Relaxed structures from a DFT study of Pt on W's site in WSe2 (P63/mmc)

They can include metastable forms and reference structures, such as a clean host or a free molecule. Learned potentials proposed many of the starting structures, and made any amorphous part.

A periodic cell (PtSe36W17), relaxed in HSE06:
54
Lattice="9.9001 0 0 4.95 8.5737 0 0 0 13.1509" pbc="T T T"
Se 1.808 0.811 1.547
Se 9.859 4.028 1.545
Se 8.302 6.702 1.512
Se 5.045 0.952 1.643
Se 3.317 3.823 1.638
Se 11.595 6.757 1.642
Se 6.609 3.767 1.68
Se 4.915 6.69 1.677
Se 8.423 1.048 1.941
Pt 10.442 2.221 3.061
W 3.356 1.843 3.244
W 11.522 4.847 3.243
W 4.961 4.766 3.306
W 8.15 4.94 3.269
W 6.696 7.443 3.268
W 9.883 7.615 3.298
W 6.557 1.895 3.399
W 13.175 7.579 3.401
Se 1.618 0.884 4.803
Se 9.827 3.828 4.805
Se 3.261 3.79 4.89
Se 4.893 0.934 4.982
Se 6.606 3.826 4.968
Se 11.501 6.63 4.983
Se 4.967 6.657 4.972
Se 8.282 6.692 5.043
Se 8.079 0.847 5.135
Se 3.299 1.906 8.206
Se 6.602 1.908 8.204
Se 9.904 1.907 8.206
Se 4.949 4.762 8.207
Se 8.254 4.761 8.209
Se 11.551 4.762 8.206
Se 6.601 7.626 8.209
Se 9.905 7.625 8.209
Se 13.203 7.622 8.204
W 1.656 0.96 9.861
W 4.958 0.962 9.856
W 8.258 0.959 9.854
W 3.305 3.815 9.858
W 6.604 3.815 9.858
W 9.908 3.814 9.86
W 4.954 6.673 9.856
W 8.257 6.675 9.855
W 11.561 6.673 9.857
Se 3.305 1.907 11.51
Se 6.606 1.904 11.509
Se 9.9 1.905 11.512
Se 4.951 4.763 11.508
Se 8.249 4.764 11.503
Se 11.554 4.766 11.509
Se 6.6 7.619 11.504
Se 9.906 7.624 11.503
Se 13.203 7.625 11.508

A periodic cell (PtSe36W17, charge -1, net moment 1 μB), relaxed in HSE06:
54
Lattice="9.9001 0 0 4.95 8.5737 0 0 0 13.1509" pbc="T T T"
Se 1.874 0.885 1.542
Se 4.97 0.889 1.521
Se 8.059 0.936 1.563
Se 8.319 6.595 1.629
Se 11.511 6.611 1.627
Se 4.957 6.689 1.638
Se 3.261 3.842 1.681
Se 6.61 3.874 1.667
Se 9.889 3.639 1.903
Pt 9.917 1.275 3.063
W 6.72 7.613 3.243
W 13.107 7.622 3.25
W 3.477 1.895 3.261
W 6.418 1.946 3.262
W 4.94 4.786 3.296
W 9.916 7.62 3.301
W 8.201 4.817 3.397
W 11.542 4.83 3.38
Se 1.716 1.014 4.815
Se 8.22 1.064 4.792
Se 3.303 3.812 4.942
Se 4.959 6.746 4.885
Se 4.968 0.914 5.029
Se 6.554 3.841 4.972
Se 8.257 6.737 4.992
Se 11.567 6.73 4.991
Se 9.874 3.989 5.11
Se 3.298 1.917 8.207
Se 6.602 1.918 8.208
Se 9.9 1.915 8.204
Se 4.947 4.78 8.204
Se 8.247 4.774 8.201
Se 11.549 4.774 8.2
Se 6.597 7.634 8.207
Se 9.901 7.631 8.207
Se 13.2 7.636 8.206
W 1.653 0.969 9.86
W 4.955 0.968 9.857
W 8.256 0.97 9.861
W 3.303 3.829 9.857
W 6.602 3.831 9.858
W 9.904 3.826 9.852
W 4.953 6.685 9.859
W 8.253 6.68 9.855
W 11.556 6.68 9.856
Se 3.302 1.92 11.506
Se 6.598 1.92 11.507
Se 9.9 1.919 11.513
Se 4.947 4.776 11.511
Se 8.252 4.771 11.509
Se 11.545 4.771 11.509
Se 6.601 7.629 11.509
Se 9.9 7.627 11.504
Se 13.197 7.631 11.51

A periodic cell (PtSe36W17, charge +1, net moment 1 μB), relaxed in HSE06:
54
Lattice="9.9001 0 0 4.95 8.5737 0 0 0 13.1509" pbc="T T T"
Se 8.302 6.699 1.519
Se 1.773 0.824 1.603
Se 5.007 0.945 1.62
Se 6.598 3.793 1.648
Se 9.854 3.985 1.601
Se 4.936 6.666 1.645
Se 11.57 6.724 1.616
Se 3.295 3.808 1.654
Se 8.396 1.031 1.885
Pt 10.366 2.175 3.162
W 3.356 1.841 3.272
W 6.538 1.918 3.339
W 4.959 4.764 3.297
W 11.523 4.846 3.27
W 8.14 4.931 3.278
W 6.687 7.436 3.277
W 13.187 7.547 3.337
W 9.894 7.618 3.291
Se 1.664 0.86 4.862
Se 3.269 3.793 4.907
Se 9.832 3.874 4.862
Se 4.933 0.934 4.984
Se 8.197 0.914 4.983
Se 6.6 3.821 4.958
Se 4.961 6.652 4.96
Se 8.29 6.692 5.044
Se 11.525 6.664 4.984
Se 3.301 1.906 8.208
Se 6.605 1.907 8.208
Se 9.906 1.908 8.21
Se 4.95 4.763 8.208
Se 8.253 4.763 8.211
Se 11.552 4.764 8.209
Se 6.602 7.625 8.211
Se 9.906 7.626 8.211
Se 13.204 7.624 8.207
W 1.658 0.961 9.861
W 4.96 0.963 9.857
W 8.261 0.961 9.857
W 3.307 3.816 9.858
W 6.607 3.817 9.858
W 9.91 3.817 9.86
W 4.957 6.674 9.857
W 8.26 6.676 9.857
W 11.562 6.675 9.858
Se 3.305 1.907 11.509
Se 6.606 1.906 11.508
Se 9.903 1.907 11.511
Se 4.951 4.763 11.507
Se 8.25 4.765 11.504
Se 11.555 4.766 11.508
Se 6.601 7.62 11.504
Se 9.907 7.625 11.503
Se 13.205 7.625 11.508

A periodic cell (PtSe36W17, charge +2), relaxed in HSE06:
54
Lattice="9.9001 0 0 4.95 8.5737 0 0 0 13.1509" pbc="T T T"
Se 8.302 6.702 1.513
Se 4.968 0.936 1.593
Se 6.597 3.814 1.627
Se 4.952 6.66 1.623
Se 11.54 6.694 1.592
Se 1.712 0.862 1.679
Se 3.28 3.8 1.655
Se 9.852 3.917 1.673
Se 8.335 0.998 1.756
W 3.366 1.856 3.288
W 6.525 1.93 3.288
Pt 10.096 2.026 3.287
W 4.96 4.768 3.287
W 11.539 4.846 3.286
W 8.137 4.939 3.286
W 6.691 7.432 3.287
W 13.19 7.533 3.286
W 9.895 7.62 3.287
Se 8.335 0.997 4.819
Se 1.711 0.862 4.897
Se 3.279 3.8 4.919
Se 6.598 3.814 4.947
Se 9.853 3.918 4.899
Se 4.968 0.934 4.981
Se 4.951 6.658 4.95
Se 11.541 6.693 4.981
Se 8.302 6.7 5.061
Se 3.307 1.909 8.212
Se 6.611 1.91 8.212
Se 9.909 1.91 8.212
Se 4.956 4.766 8.214
Se 8.257 4.766 8.215
Se 11.559 4.767 8.212
Se 6.607 7.626 8.216
Se 9.912 7.629 8.218
Se 13.209 7.628 8.212
W 1.663 0.964 9.863
W 4.965 0.966 9.862
W 8.266 0.964 9.863
W 3.312 3.819 9.863
W 6.612 3.819 9.863
W 9.915 3.819 9.862
W 4.962 6.677 9.862
W 8.264 6.678 9.863
W 11.567 6.677 9.863
Se 3.308 1.91 11.514
Se 6.61 1.909 11.514
Se 9.909 1.911 11.513
Se 4.955 4.766 11.511
Se 8.258 4.766 11.509
Se 11.558 4.767 11.513
Se 6.607 7.625 11.51
Se 9.913 7.627 11.508
Se 13.209 7.627 11.513

A periodic cell (PtSe36W17, charge -4), relaxed in HSE06:
54
Lattice="9.9001 0 0 4.95 8.5737 0 0 0 13.1509" pbc="T T T"
Se 11.549 6.709 1.5
Se 8.168 0.796 1.59
Se 4.927 0.904 1.573
Se 6.631 3.806 1.641
Se 9.966 4.016 1.579
Se 8.256 6.755 1.617
Se 3.3 3.746 1.699
Se 5.032 6.633 1.672
Se 1.552 1.023 1.899
Pt 9.281 2.273 3.129
W 6.507 1.811 3.259
W 4.98 4.723 3.301
W 8.292 4.894 3.254
W 11.625 4.955 3.276
W 13.159 7.427 3.273
W 9.956 7.613 3.299
W 3.437 1.792 3.355
W 6.676 7.566 3.376
Se 8.309 0.857 4.821
Se 9.994 3.857 4.834
Se 3.292 3.781 4.92
Se 6.669 3.784 4.899
Se 5.032 0.899 5.034
Se 4.984 6.606 4.966
Se 8.321 6.656 5
Se 1.779 0.867 5.067
Se 11.57 6.707 5.068
Se 3.306 1.894 8.2
Se 6.625 1.895 8.213
Se 9.919 1.907 8.224
Se 4.958 4.758 8.208
Se 8.251 4.758 8.212
Se 11.573 4.754 8.204
Se 6.612 7.609 8.189
Se 9.913 7.62 8.216
Se 13.205 7.603 8.201
W 1.681 0.921 9.862
W 8.271 0.931 9.869
W 4.962 0.966 9.867
W 3.312 3.799 9.87
W 6.609 3.806 9.868
W 9.919 3.839 9.875
W 11.57 6.646 9.871
W 4.966 6.676 9.869
W 8.245 6.668 9.865
Se 3.303 1.891 11.535
Se 6.62 1.894 11.527
Se 9.921 1.902 11.512
Se 4.956 4.762 11.531
Se 8.244 4.766 11.526
Se 11.576 4.756 11.535
Se 6.612 7.617 11.544
Se 9.907 7.623 11.519
Se 13.206 7.611 11.532

A periodic cell (PtSe36W17, charge -4), relaxed in HSE06 with forces of up to 0.18 eV/Å left:
54
Lattice="9.9001 0 0 4.95 8.5737 0 0 0 13.1509" pbc="T T T"
Se 11.548 6.724 1.528
Se 8.178 0.801 1.59
Se 4.933 0.914 1.556
Se 6.633 3.8 1.646
Se 9.963 4.019 1.561
Se 8.244 6.766 1.635
Se 3.3 3.737 1.708
Se 5.029 6.618 1.657
Se 1.551 1.03 1.899
Pt 9.291 2.272 3.123
W 6.512 1.8 3.26
W 4.98 4.724 3.3
W 8.3 4.882 3.255
W 11.613 4.94 3.269
W 13.198 7.438 3.277
W 9.949 7.656 3.3
W 3.45 1.767 3.355
W 6.626 7.561 3.376
Se 8.326 0.865 4.822
Se 9.991 3.85 4.842
Se 3.287 3.772 4.903
Se 6.673 3.78 4.895
Se 4.982 6.591 4.98
Se 8.314 6.665 4.983
Se 11.563 6.711 5.036
Se 1.776 0.867 5.076
Se 5.038 0.907 5.054
Se 3.314 1.89 8.209
Se 6.647 1.91 8.244
Se 4.956 4.748 8.205
Se 11.578 4.744 8.19
Se 8.257 4.795 8.211
Se 13.208 7.547 8.166
Se 6.59 7.624 8.211
Se 9.918 7.62 8.226
Se 9.876 1.93 8.26
W 8.272 0.796 9.871
W 1.665 0.954 9.864
W 4.968 0.956 9.868
W 3.314 3.801 9.87
W 6.617 3.873 9.869
W 9.932 3.909 9.875
W 4.938 6.644 9.868
W 11.586 6.629 9.868
W 8.254 6.686 9.867
Se 3.309 1.888 11.526
Se 6.645 1.911 11.495
Se 9.882 1.925 11.483
Se 11.585 4.75 11.55
Se 4.956 4.75 11.533
Se 8.251 4.8 11.53
Se 6.59 7.629 11.521
Se 9.918 7.618 11.51
Se 13.209 7.543 11.568

A periodic cell (PtSe36W17, charge -3, net moment 1 μB), relaxed in HSE06 with forces of up to 0.11 eV/Å left:
54
Lattice="9.9001 0 0 4.95 8.5737 0 0 0 13.1509" pbc="T T T"
Se 4.974 0.902 1.498
Se 1.865 0.892 1.551
Se 8.055 0.928 1.56
Se 6.603 3.876 1.647
Se 8.32 6.598 1.616
Se 11.498 6.628 1.582
Se 4.957 6.679 1.626
Se 3.254 3.84 1.677
Se 9.905 3.64 1.906
Pt 9.901 1.192 3.087
W 6.722 7.586 3.24
W 13.083 7.582 3.243
W 3.487 1.885 3.256
W 6.418 1.951 3.257
W 4.935 4.788 3.286
W 9.921 7.632 3.288
W 8.223 4.813 3.365
W 11.529 4.882 3.355
Se 1.714 1.01 4.805
Se 8.201 1.041 4.796
Se 3.287 3.812 4.92
Se 4.957 6.729 4.887
Se 4.974 0.924 5.034
Se 6.559 3.847 4.955
Se 8.262 6.718 4.976
Se 11.552 6.741 5.006
Se 9.889 3.954 5.081
Se 3.299 1.92 8.19
Se 6.603 1.916 8.191
Se 9.903 1.919 8.191
Se 4.95 4.779 8.185
Se 8.246 4.775 8.179
Se 11.549 4.773 8.18
Se 6.595 7.629 8.19
Se 9.901 7.633 8.191
Se 13.201 7.637 8.185
W 1.658 0.963 9.846
W 4.954 0.971 9.843
W 8.257 0.968 9.848
W 3.304 3.832 9.845
W 6.603 3.828 9.846
W 9.902 3.836 9.84
W 4.949 6.685 9.847
W 8.249 6.678 9.843
W 11.559 6.68 9.841
Se 3.303 1.921 11.498
Se 6.599 1.918 11.501
Se 9.905 1.922 11.499
Se 4.95 4.779 11.506
Se 8.25 4.773 11.503
Se 11.545 4.773 11.502
Se 6.6 7.628 11.501
Se 9.903 7.63 11.495
Se 13.196 7.633 11.503

A periodic cell (PtSe36W17, net moment 2 μB), relaxed in HSE06:
54
Lattice="9.9001 0 0 4.95 8.5737 0 0 0 13.1509" pbc="T T T"
Se 1.847 0.874 1.531
Se 8.073 0.911 1.53
Se 4.959 0.905 1.575
Se 8.31 6.607 1.619
Se 11.508 6.604 1.632
Se 4.958 6.679 1.625
Se 3.266 3.846 1.682
Se 6.617 3.864 1.671
Se 9.883 3.664 1.88
Pt 9.908 1.308 3.048
W 6.698 7.606 3.244
W 13.125 7.621 3.246
W 3.401 1.906 3.264
W 6.492 1.931 3.26
W 4.943 4.793 3.298
W 9.907 7.604 3.303
W 8.228 4.833 3.391
W 11.539 4.823 3.394
Se 1.685 1 4.83
Se 8.24 1.043 4.815
Se 4.957 6.74 4.896
Se 4.96 0.93 4.974
Se 3.315 3.816 4.956
Se 6.572 3.826 4.964
Se 8.25 6.739 5.001
Se 11.573 6.74 4.989
Se 9.887 4.013 5.115
Se 3.298 1.916 8.207
Se 6.601 1.916 8.208
Se 9.899 1.915 8.207
Se 4.949 4.777 8.206
Se 8.247 4.774 8.206
Se 11.55 4.774 8.203
Se 6.597 7.634 8.209
Se 9.9 7.631 8.208
Se 13.201 7.635 8.208
W 1.653 0.969 9.861
W 4.954 0.968 9.857
W 8.256 0.969 9.861
W 3.304 3.828 9.857
W 6.603 3.829 9.858
W 9.904 3.826 9.854
W 4.954 6.684 9.859
W 8.254 6.681 9.856
W 11.556 6.681 9.857
Se 3.302 1.919 11.505
Se 6.597 1.919 11.506
Se 9.9 1.919 11.512
Se 4.948 4.774 11.509
Se 8.252 4.771 11.509
Se 11.546 4.771 11.508
Se 6.601 7.628 11.507
Se 9.9 7.628 11.504
Se 13.198 7.629 11.509

A periodic cell (PtSe36W17, charge -2, net moment 2 μB), relaxed in HSE06:
54
Lattice="9.9001 0 0 4.95 8.5737 0 0 0 13.1509" pbc="T T T"
Se 4.978 0.888 1.448
Se 1.864 0.885 1.555
Se 8.065 0.934 1.562
Se 8.319 6.621 1.608
Se 11.507 6.649 1.585
Se 4.952 6.661 1.626
Se 3.224 3.813 1.699
Se 6.625 3.854 1.671
Se 9.895 3.68 1.887
Pt 9.91 1.24 3.084
W 3.526 1.817 3.25
W 6.383 1.896 3.249
W 6.705 7.584 3.237
W 13.108 7.599 3.239
W 4.932 4.764 3.282
W 9.92 7.662 3.285
W 8.239 4.858 3.369
W 11.503 4.908 3.355
Se 1.724 1 4.803
Se 8.2 1.044 4.792
Se 3.26 3.785 4.896
Se 6.577 3.823 4.932
Se 4.953 6.71 4.878
Se 8.26 6.748 4.982
Se 11.561 6.764 4.999
Se 4.976 0.917 5.075
Se 9.883 3.99 5.089
Se 3.299 1.917 8.195
Se 6.603 1.919 8.197
Se 9.9 1.916 8.193
Se 4.947 4.776 8.191
Se 8.248 4.773 8.186
Se 11.55 4.773 8.187
Se 6.596 7.633 8.195
Se 9.9 7.631 8.196
Se 13.202 7.635 8.194
W 1.655 0.969 9.849
W 4.954 0.969 9.847
W 8.258 0.969 9.85
W 3.303 3.828 9.848
W 6.604 3.832 9.848
W 9.904 3.829 9.842
W 4.953 6.683 9.848
W 8.253 6.679 9.845
W 11.557 6.681 9.845
Se 3.301 1.919 11.498
Se 6.599 1.92 11.498
Se 9.901 1.92 11.502
Se 4.947 4.775 11.503
Se 8.253 4.771 11.501
Se 11.545 4.772 11.501
Se 6.6 7.628 11.499
Se 9.9 7.627 11.493
Se 13.198 7.63 11.5

A periodic cell (PtSe36W17, charge -2), relaxed in HSE06 with forces of up to 0.13 eV/Å left:
54
Lattice="9.9001 0 0 4.95 8.5737 0 0 0 13.1509" pbc="T T T"
Se 1.864 0.894 1.539
Se 4.961 0.902 1.529
Se 8.05 0.921 1.55
Se 6.595 3.882 1.637
Se 8.314 6.587 1.617
Se 11.502 6.595 1.61
Se 4.962 6.694 1.619
Se 3.28 3.861 1.653
Se 9.887 3.598 1.903
Pt 9.903 1.223 3.062
W 6.726 7.613 3.235
W 13.094 7.604 3.238
W 3.458 1.94 3.254
W 6.433 1.971 3.254
W 4.941 4.801 3.283
W 9.914 7.604 3.287
W 8.198 4.796 3.37
W 11.561 4.813 3.363
Se 1.708 1.02 4.802
Se 8.21 1.048 4.785
Se 3.32 3.832 4.943
Se 4.96 6.748 4.883
Se 4.963 0.921 4.996
Se 6.546 3.848 4.965
Se 8.259 6.714 4.974
Se 11.557 6.713 4.979
Se 9.879 3.944 5.084
Se 3.3 1.918 8.196
Se 6.602 1.919 8.197
Se 9.9 1.916 8.191
Se 4.948 4.78 8.191
Se 8.249 4.773 8.186
Se 11.549 4.773 8.184
Se 6.598 7.634 8.195
Se 9.901 7.632 8.194
Se 13.201 7.636 8.194
W 4.955 0.969 9.848
W 3.301 3.831 9.847
W 6.603 3.83 9.848
W 9.904 3.827 9.842
W 4.954 6.685 9.849
W 8.253 6.678 9.845
W 11.555 6.678 9.846
W 1.653 0.969 9.85
W 8.257 0.97 9.851
Se 3.302 1.921 11.5
Se 6.6 1.92 11.501
Se 9.901 1.919 11.505
Se 4.948 4.776 11.504
Se 8.253 4.77 11.503
Se 11.544 4.771 11.503
Se 6.603 7.63 11.501
Se 9.9 7.627 11.497
Se 13.198 7.631 11.503

A periodic cell (PtSe36W17, charge +1, net moment 1 μB), relaxed in DD-RSH-CAM with forces of up to 0.11 eV/Å left:
54
Lattice="9.9001 0 0 4.95 8.5737 0 0 0 13.1509" pbc="T T T"
Se 1.868 0.804 1.49
Se 4.979 0.897 1.587
Se 8.129 0.926 1.55
Se 4.951 6.644 1.618
Se 8.319 6.588 1.611
Se 11.528 6.612 1.635
Se 3.227 3.805 1.684
Se 6.595 3.847 1.661
Se 9.866 3.705 1.846
Pt 9.994 1.369 3.042
W 6.692 7.569 3.24
W 3.35 1.842 3.263
W 6.512 1.933 3.267
W 4.92 4.756 3.299
W 9.918 7.597 3.303
W 13.16 7.622 3.25
W 8.194 4.819 3.394
W 11.493 4.811 3.397
Se 8.291 1.058 4.812
Se 1.71 0.922 4.871
Se 4.956 6.704 4.903
Se 4.968 0.92 4.965
Se 3.273 3.774 4.956
Se 6.549 3.813 4.983
Se 8.254 6.724 5.011
Se 11.59 6.743 4.986
Se 9.87 4.037 5.123
Se 3.314 1.907 8.211
Se 6.617 1.908 8.211
Se 9.917 1.907 8.212
Se 4.963 4.769 8.209
Se 8.261 4.767 8.21
Se 11.566 4.768 8.207
Se 6.613 7.626 8.213
Se 9.917 7.624 8.211
Se 13.217 7.627 8.21
W 1.671 0.961 9.868
W 4.972 0.961 9.862
W 8.273 0.962 9.866
W 3.32 3.821 9.861
W 6.618 3.821 9.863
W 9.921 3.821 9.859
W 4.97 6.677 9.864
W 8.271 6.675 9.862
W 11.573 6.676 9.862
Se 3.32 1.911 11.514
Se 6.613 1.911 11.514
Se 9.916 1.912 11.519
Se 4.962 4.766 11.517
Se 8.267 4.764 11.516
Se 11.563 4.765 11.516
Se 6.616 7.619 11.515
Se 9.917 7.621 11.514
Se 13.214 7.623 11.517

A periodic cell (PtSe36W17), relaxed in DD-RSH-CAM:
54
Lattice="9.9001 0 0 4.95 8.5737 0 0 0 13.1509" pbc="T T T"
Se 1.808 0.812 1.544
Se 9.86 4.027 1.542
Se 8.301 6.702 1.509
Se 5.045 0.953 1.639
Se 3.318 3.823 1.633
Se 11.595 6.756 1.638
Se 6.608 3.767 1.673
Se 4.916 6.689 1.671
Se 8.419 1.046 1.932
Pt 10.437 2.218 3.063
W 3.355 1.846 3.245
W 11.525 4.845 3.244
W 4.962 4.767 3.306
W 8.149 4.937 3.269
W 6.693 7.444 3.268
W 9.883 7.615 3.298
W 6.559 1.897 3.398
W 13.178 7.579 3.399
Se 1.619 0.884 4.808
Se 9.828 3.83 4.811
Se 3.263 3.791 4.896
Se 4.895 0.934 4.985
Se 6.607 3.827 4.974
Se 11.503 6.632 4.986
Se 4.968 6.657 4.977
Se 8.282 6.692 5.046
Se 8.081 0.847 5.138
Se 3.299 1.906 8.202
Se 6.602 1.908 8.2
Se 9.904 1.907 8.202
Se 4.948 4.761 8.203
Se 8.253 4.761 8.205
Se 11.551 4.762 8.202
Se 6.601 7.626 8.205
Se 9.905 7.625 8.205
Se 13.202 7.622 8.2
W 1.656 0.961 9.861
W 4.958 0.963 9.856
W 8.258 0.959 9.854
W 3.306 3.815 9.858
W 6.605 3.815 9.858
W 9.909 3.815 9.86
W 4.954 6.673 9.857
W 8.257 6.675 9.855
W 11.562 6.673 9.857
Se 3.304 1.907 11.514
Se 6.606 1.904 11.513
Se 9.899 1.905 11.517
Se 4.95 4.763 11.512
Se 8.249 4.764 11.507
Se 11.554 4.765 11.513
Se 6.6 7.619 11.508
Se 9.906 7.624 11.507
Se 13.203 7.625 11.512

A periodic cell (PtSe36W17, charge -1, net moment 1 μB), relaxed in DD-RSH-CAM:
54
Lattice="9.9001 0 0 4.95 8.5737 0 0 0 13.1509" pbc="T T T"
Se 1.874 0.885 1.539
Se 4.97 0.89 1.516
Se 8.061 0.936 1.559
Se 8.318 6.596 1.624
Se 11.511 6.613 1.623
Se 4.957 6.689 1.633
Se 3.261 3.842 1.675
Se 6.611 3.873 1.662
Se 9.889 3.646 1.892
Pt 9.917 1.282 3.066
W 6.718 7.612 3.244
W 3.476 1.896 3.261
W 6.421 1.945 3.262
W 4.94 4.785 3.295
W 9.916 7.62 3.301
W 13.109 7.62 3.251
W 8.202 4.818 3.397
W 11.542 4.83 3.378
Se 1.717 1.013 4.821
Se 8.22 1.063 4.798
Se 3.303 3.812 4.946
Se 4.959 6.745 4.891
Se 4.968 0.914 5.033
Se 6.555 3.84 4.977
Se 8.257 6.737 4.995
Se 11.566 6.729 4.995
Se 9.874 3.987 5.113
Se 3.298 1.916 8.204
Se 6.601 1.918 8.204
Se 9.899 1.914 8.2
Se 4.947 4.78 8.199
Se 8.247 4.773 8.197
Se 11.549 4.773 8.195
Se 6.596 7.634 8.204
Se 9.901 7.631 8.203
Se 13.2 7.636 8.202
W 1.653 0.969 9.86
W 4.955 0.968 9.857
W 8.256 0.97 9.861
W 3.303 3.829 9.857
W 6.602 3.831 9.858
W 9.904 3.826 9.852
W 4.953 6.685 9.859
W 8.253 6.68 9.855
W 11.556 6.68 9.856
Se 3.301 1.92 11.511
Se 6.598 1.92 11.511
Se 9.9 1.919 11.517
Se 4.946 4.776 11.515
Se 8.252 4.77 11.514
Se 11.545 4.77 11.514
Se 6.601 7.628 11.513
Se 9.9 7.626 11.508
Se 13.197 7.63 11.514

A periodic cell (PtSe36W17, charge +1, net moment 1 μB), relaxed in DD-RSH-CAM:
54
Lattice="9.9001 0 0 4.95 8.5737 0 0 0 13.1509" pbc="T T T"
Se 8.302 6.699 1.516
Se 1.774 0.824 1.598
Se 5.007 0.946 1.616
Se 3.297 3.809 1.649
Se 6.598 3.793 1.642
Se 9.854 3.987 1.596
Se 4.936 6.666 1.639
Se 11.57 6.724 1.613
Se 8.394 1.029 1.879
Pt 10.366 2.174 3.16
W 3.356 1.845 3.272
W 6.539 1.919 3.34
W 4.96 4.764 3.297
W 11.526 4.845 3.27
W 8.139 4.928 3.278
W 6.684 7.436 3.278
W 13.189 7.547 3.337
W 9.893 7.618 3.291
Se 1.665 0.86 4.866
Se 3.27 3.794 4.913
Se 9.833 3.875 4.867
Se 4.934 0.934 4.987
Se 8.196 0.913 4.989
Se 6.6 3.822 4.964
Se 4.961 6.652 4.966
Se 8.29 6.692 5.047
Se 11.525 6.664 4.988
Se 3.3 1.906 8.204
Se 6.605 1.907 8.203
Se 9.906 1.908 8.205
Se 4.949 4.762 8.204
Se 8.253 4.763 8.207
Se 11.552 4.764 8.204
Se 6.602 7.624 8.207
Se 9.906 7.626 8.207
Se 13.203 7.624 8.203
W 1.658 0.961 9.861
W 4.96 0.963 9.856
W 8.261 0.961 9.857
W 3.307 3.816 9.858
W 6.607 3.817 9.857
W 9.91 3.817 9.86
W 4.957 6.674 9.856
W 8.26 6.676 9.856
W 11.562 6.676 9.857
Se 3.305 1.907 11.513
Se 6.606 1.906 11.512
Se 9.902 1.907 11.514
Se 4.95 4.763 11.511
Se 8.25 4.765 11.507
Se 11.554 4.766 11.512
Se 6.601 7.62 11.508
Se 9.907 7.624 11.507
Se 13.204 7.625 11.512

A periodic cell (PtSe36W17, charge +2), relaxed in DD-RSH-CAM:
54
Lattice="9.9001 0 0 4.95 8.5737 0 0 0 13.1509" pbc="T T T"
Se 8.302 6.702 1.509
Se 4.968 0.936 1.589
Se 3.281 3.8 1.649
Se 6.597 3.815 1.621
Se 4.952 6.659 1.617
Se 11.54 6.694 1.588
Se 1.714 0.861 1.675
Se 9.852 3.92 1.669
Se 8.333 0.997 1.752
W 3.366 1.859 3.288
W 6.525 1.932 3.288
Pt 10.097 2.027 3.287
W 4.96 4.768 3.287
W 11.542 4.845 3.286
W 8.136 4.937 3.286
W 6.688 7.432 3.287
W 13.191 7.533 3.286
W 9.895 7.62 3.287
Se 8.333 0.996 4.823
Se 1.713 0.86 4.901
Se 3.281 3.801 4.925
Se 9.853 3.921 4.903
Se 4.968 0.934 4.986
Se 6.598 3.814 4.954
Se 4.952 6.658 4.957
Se 11.542 6.693 4.985
Se 8.303 6.7 5.065
Se 3.307 1.909 8.208
Se 6.61 1.909 8.208
Se 9.909 1.91 8.208
Se 4.955 4.765 8.21
Se 8.257 4.766 8.211
Se 11.559 4.767 8.208
Se 6.607 7.626 8.212
Se 9.911 7.629 8.214
Se 13.208 7.627 8.208
W 1.663 0.964 9.864
W 4.965 0.966 9.862
W 8.266 0.964 9.863
W 3.312 3.819 9.863
W 6.612 3.819 9.863
W 9.915 3.819 9.861
W 4.962 6.678 9.862
W 8.264 6.678 9.863
W 11.567 6.677 9.863
Se 3.308 1.909 11.518
Se 6.61 1.909 11.518
Se 9.909 1.91 11.517
Se 4.955 4.766 11.515
Se 8.258 4.766 11.513
Se 11.557 4.766 11.517
Se 6.606 7.625 11.514
Se 9.912 7.627 11.511
Se 13.209 7.627 11.517

A periodic cell (PtSe36W17, charge -4), relaxed in DD-RSH-CAM:
54
Lattice="9.9001 0 0 4.95 8.5737 0 0 0 13.1509" pbc="T T T"
Se 11.549 6.71 1.495
Se 8.17 0.798 1.588
Se 4.928 0.904 1.569
Se 6.631 3.806 1.638
Se 9.966 4.016 1.575
Se 8.258 6.753 1.611
Se 3.298 3.745 1.695
Se 5.032 6.635 1.668
Se 1.559 1.018 1.887
Pt 9.288 2.269 3.133
W 6.507 1.813 3.26
W 4.979 4.724 3.3
W 8.291 4.894 3.255
W 11.623 4.955 3.276
W 13.158 7.429 3.274
W 9.955 7.613 3.299
W 3.436 1.792 3.353
W 6.68 7.565 3.375
Se 8.307 0.857 4.829
Se 9.993 3.86 4.841
Se 3.29 3.78 4.923
Se 6.668 3.785 4.903
Se 5.031 0.899 5.037
Se 4.984 6.608 4.97
Se 8.322 6.656 5.004
Se 1.779 0.866 5.069
Se 11.57 6.708 5.072
Se 3.305 1.893 8.195
Se 6.624 1.895 8.209
Se 9.918 1.906 8.22
Se 4.957 4.757 8.203
Se 8.251 4.758 8.209
Se 11.572 4.753 8.201
Se 6.611 7.608 8.185
Se 9.913 7.62 8.212
Se 13.205 7.604 8.198
W 1.681 0.922 9.862
W 8.27 0.932 9.869
W 4.96 0.966 9.867
W 3.313 3.798 9.87
W 6.609 3.807 9.868
W 9.918 3.838 9.875
W 11.57 6.648 9.87
W 4.966 6.675 9.869
W 8.245 6.668 9.866
Se 3.302 1.891 11.541
Se 6.619 1.895 11.531
Se 9.92 1.901 11.517
Se 4.956 4.761 11.535
Se 8.244 4.766 11.53
Se 11.575 4.755 11.538
Se 6.612 7.617 11.549
Se 9.907 7.623 11.523
Se 13.206 7.611 11.535
